{"formula": "AuCu3-type ScIn3", "sg": "Pm-3m", "xc": "GGA-PBE", "C44 [GPa]": 20.72, "Voigt-Reuss-Hill Poisson ratio ν_VRH": 0.331, "longitudinal wave speed cL in a polycrystal [km/s]": 3.508, "transverse sound velocity vt of the polycrystalline aggregate [km/s]": 1.762, "Debye temperature from elastic constants [K]": 205.8}
{"formula": "In2AlAsSb2", "sg": "I-4m2", "xc": "PET-MAD-S 1.6 (machine-learned potential)", "C44 [GPa]": 31.56, "Voigt-Reuss-Hill Poisson ratio ν_VRH": 0.297, "estimated Vickers hardness (empirical correlation) [GPa]": 3.456, "longitudinal wave speed cL in a polycrystal [km/s]": 3.925, "transverse sound velocity vt of the polycrystalline aggregate [km/s]": 2.108, "Debye temperature from elastic constants [K]": 223.3}
{"formula": "Bi2Pt2YGd", "sg": "R3m, No. 160", "xc": "PET-OMat-S (machine-learned potential)", "C44 [GPa]": 39.95, "Voigt-Reuss-Hill Poisson ratio ν_VRH": 0.289, "longitudinal wave speed cL in a polycrystal [km/s]": 3.502, "transverse sound velocity vt of the polycrystalline aggregate [km/s]": 1.907, "Debye temperature from elastic constants [K]": 214.3}
{"formula": "ordered Si0.5Sn0.5", "sg": "P3m1, No. 156", "xc": "GFN1-xTB (tight binding)", "C44 [GPa]": 17.74, "Voigt-Reuss-Hill Poisson ratio ν_VRH": 0.343, "estimated Vickers hardness (empirical correlation) [GPa]": 3.179, "longitudinal wave speed cL in a polycrystal [km/s]": 4.447, "transverse sound velocity vt of the polycrystalline aggregate [km/s]": 2.177, "Debye temperature from elastic constants [K]": 241.3}
{"formula": "BaHg", "sg": "Pm-3m", "xc": "GGA-PBE", "C44 [GPa]": 14.78, "Voigt-Reuss-Hill Poisson ratio ν_VRH": 0.266, "longitudinal wave speed cL in a polycrystal [km/s]": 2.317, "transverse sound velocity vt of the polycrystalline aggregate [km/s]": 1.309, "Debye temperature from elastic constants [K]": 129.4}
{"formula": "rock-salt ZrN", "measured": "C44 138 GPa (rock salt), Poisson's ratio 0.25, Debye temperature 515 K (B1, calorimetric, computed per mole of metal atoms, not per mole of all atoms, low-temperature specific heat)", "xc": "GGA-PBE", "C44 [GPa]": 122.0, "Voigt-Reuss-Hill Poisson ratio ν_VRH": 0.246, "longitudinal wave speed cL in a polycrystal [km/s]": 7.950, "transverse sound velocity vt of the polycrystalline aggregate [km/s]": 4.614, "Debye temperature from elastic constants [K]": 665.0}
{"formula": "Cu3Au-type Ir3Nb", "case": "keeping the ZrIr3 lattice", "xc": "GGA-PBE", "C44 [GPa]": 210.5, "Voigt-Reuss-Hill Poisson ratio ν_VRH": 0.217, "longitudinal wave speed cL in a polycrystal [km/s]": 5.287, "transverse sound velocity vt of the polycrystalline aggregate [km/s]": 3.180, "Debye temperature from elastic constants [K]": 417.9}
{"formula": "W", "measured": "C44 151 GPa (bcc, single crystal, 298 K), Poisson's ratio 0.28 (polycrystal, 295 K), longitudinal speed of sound 5320 m/s, or 5.32 km/s (bcc), transverse speed of sound 2.86 km/s (298 K), Debye temperature 383 K (A2)", "xc": "LDA", "C44 [GPa]": 151.2, "Voigt-Reuss-Hill Poisson ratio ν_VRH": 0.297, "longitudinal wave speed cL in a polycrystal [km/s]": 5.275, "transverse sound velocity vt of the polycrystalline aggregate [km/s]": 2.834, "Debye temperature from elastic constants [K]": 377.8}
{"formula": "SnNiAuIn", "sg": "P3m1, No. 156", "xc": "PET-OMat-S (machine-learned potential)", "C44 [GPa]": 38.57, "Voigt-Reuss-Hill Poisson ratio ν_VRH": 0.349, "longitudinal wave speed cL in a polycrystal [km/s]": 3.511, "transverse sound velocity vt of the polycrystalline aggregate [km/s]": 1.692, "Debye temperature from elastic constants [K]": 208.0}
{"formula": "L12 Ir3Sc", "xc": "revPBE", "C44 [GPa]": 160.7, "Voigt-Reuss-Hill Poisson ratio ν_VRH": 0.296, "longitudinal wave speed cL in a polycrystal [km/s]": 4.795, "transverse sound velocity vt of the polycrystalline aggregate [km/s]": 2.581, "Debye temperature from elastic constants [K]": 344.0}
{"formula": "gamma-CuBr", "measured": "C44 14.7 GPa, longitudinal speed of sound 3.33 km/s (single crystal, low temperature, resonant Brillouin scattering), Debye temperature 207 K (300 K)", "xc": "GFN1-xTB (tight binding)", "C44 [GPa]": 16.91, "Voigt-Reuss-Hill Poisson ratio ν_VRH": 0.393, "longitudinal wave speed cL in a polycrystal [km/s]": 3.704, "transverse sound velocity vt of the polycrystalline aggregate [km/s]": 1.553, "Debye temperature from elastic constants [K]": 180.1}
{"formula": "WTiTe8", "sg": "P422, No. 89", "xc": "PET-MAD-S 1.6 (machine-learned potential)", "C44 [GPa]": 6.92, "Voigt-Reuss-Hill Poisson ratio ν_VRH": 0.251, "longitudinal wave speed cL in a polycrystal [km/s]": 2.680, "transverse sound velocity vt of the polycrystalline aggregate [km/s]": 1.545, "Debye temperature from elastic constants [K]": 164.5}